Simulation summary

Compound; Symmetry; Case; Method; Remark; Result; lab value
FeB-type ZrGe; -; (110) surface plane, 6.8 Å film; HSE; -; theoretical band-gap energy 0.00 eV; bulk ZrGe (Pnma): band gap 0 eV (metallic, no gap)
hexagonal Mg3Y3RhAgAu; P-6; -; r²SCAN; -; average volume per atom 22.3 Å3/atom; -
cubic Y2Mo2O7; Fd-3m; Sr atom occupying an Y lattice site (SrY), 1 in 8; BEEF-vdW; doubtful: it includes the strain energy of another functional's geometry; energy of substitution 1.18 eV; -
Ba2ScSbO6; Fm-3m; Ge substituting for Sb, 1 in 4; WC; doubtful: it includes the strain energy of another functional's geometry; energy of substitution 0.89 eV; -
Cu3Al; P63/mmc; neutral H interstitial, 24-atom cell, Al-rich; vdW-DF3-opt2; doubtful: it includes the strain energy of another functional's geometry; formation enthalpy 0.59 eV; -
tetragonal Sr2Sb2Te; I4/mmm; -; PBEsol+D3(BJ); -; theoretical band-gap energy 0.00 eV; -
ZrPdIn2; P4/mmm; neutral Zr-on-Pd antisite, 32-atom cell; r²SCAN; -; DOS within ~0.4 eV of E_F 0.459 states/eV per atom; -
orthorhombic Ag2CuZn3; Cmmm; -; r²SCAN; -; theoretical band-gap energy 0.00 eV; -
tetragonal In2AlPAs2; I-4m2; -; GGA-PBEsol; -; "hole eff. mass (directional harmonic avg.) 0.110 mₑ; G_H 32.38 GPa; Hill-averaged Young's modulus 83.22 GPa; C11 115.1 GPa; C12 29.00 GPa"; -
monoclinic PtPd2Ag6; C2/m; (100) surface plane, 16.9 Å film; vdW-DF3-opt2; doubtful: it includes the strain energy of another functional's geometry; surface energy 1.46 J m-2; -
trigonal In2Al6P5As3; P3m1; neutral P vacancy (VP) (site 1 of 5), 48-atom cell; r²SCAN; -; "theoretical occupied-unoccupied gap 0.000 eV; theoretical width of the largest electronic gap close to E_F 0.270 eV"; -
rocksalt InSe; Fm-3m; (001) surface plane, 14.5 Å film; DFT-LDA; -; work function Φ 4.55 eV; InSe (R3m): work function 4.5 eV ((001) face, XPS secondary-electron cutoff)
monoclinic Mg3MoN4; C2/m; (001) surface plane, 12.1 Å film; r²SCAN+D3(BJ); -; theoretical band-gap energy 2.07 eV; -
InS; Pnnm; Hf substituting for In, 1 in 16; HSE; doubtful: it relaxed to a cell whose proportions differ from the given one's by over 8%; energy of substitution -0.17 eV; -
trigonal BaSrAl4O8; P-31m; neutral Al vacancy (VAl), 42-atom cell; r²SCAN; -; "total magnetic moment per cell 3 Bohr magnetons; largest local magnetic moment (spin contribution) 0.706 Bohr magnetons"; -
tetragonal MoRh; P4/mmm; (110) surface plane, 9.6 Å film; r²SCAN+SOC; -; work function Φ 4.46 eV; -
monoclinic RhPt8Al2; C2/m; (001) surface plane, 5.9 Å film; HSE; -; work function Φ 4.89 eV; -
CuZn8; I4/mmm; (100) surface, 8.0 Å film; HSE12s; doubtful: it includes the strain energy of another functional's geometry; surface energy 0.78 J m-2; -
tetragonal MnFe2PdNi2; P4/mmm; (110) surface plane, 5.5 Å film; r²SCAN; -; "average distance from each atom to its closest neighbor 2.459 Å; film thickness t from the outermost nuclear positions 4.275 Å; shortest nearest-neighbor distance 2.382 Å"; -
V2GaC; R3m; (11-20) surface, 5.8 Å film; GGA-PBEsol; -; "DOS within ~0.2 eV of E_F 0.757 states/eV per atom; electron spin polarization in an energy window around E_F 23.47 %; largest local magnetic moment (spin contribution) 0.696 Bohr magnetons"; -
double perovskite Ca2FeOsO6; P21/c; (010) surface plane, 11.0 Å film; r²SCAN+rVV10; doubtful: the run may have ended in a false, metastable or unconverged electronic or spin state; conduction band minimum below the vacuum level 4.72 eV; -
tetragonal LiAlTe2; I-42d; (110) surface plane, 6.7 Å film; LAK; -; conduction band minimum below the vacuum level 3.50 eV; -
tetragonal HfTiCrIr; I4/mmm; -; MACE-MPA-0 (machine-learned potential); -; E_form -0.45 eV atom⁻¹; -
tetragonal CaMgY2; P4mm; neutral Y vacancy (VY) (next to 4 Ca and 8 Y), 32-atom cell, from the pure elements; r²SCAN+SOC; doubtful: it includes the strain energy of another functional's geometry; formation enthalpy 1.90 eV; -